First-principles data

* KGdTe4 (P4/nbm): PBEsol unit cell dimension a 6.744 Å, unit-cell edge length c 8.768 Å, density 5.886 g/cc, nearest-neighbor distance averaged over all atoms 3.004 Å, smallest interatomic separation 2.810 Å [experiment: a = 6.843 Å]
* intermetallic Mg3Rh2PdIn3 (P-62m): AM05 electronic DOS in a window of about ±0.4 eV centered on the Fermi energy 0.451 states/eV per atom
* ordered TaMoSe3.5Te0.5 (Pm), point defect Se_Mo[0] (next to 6 Se), 24-atom cell: r2SCAN+rVV10 electronic DOS in a window of about ±0.4 eV centered on the Fermi energy 0.461 states/eV per atom
* intermetallic MgHfNi4 (F-43m), point defect H_i[0], 24-atom cell: r2SCAN+rVV10 electronic DOS in a window of about ±0.4 eV centered on the Fermi energy 0.686 states/eV per atom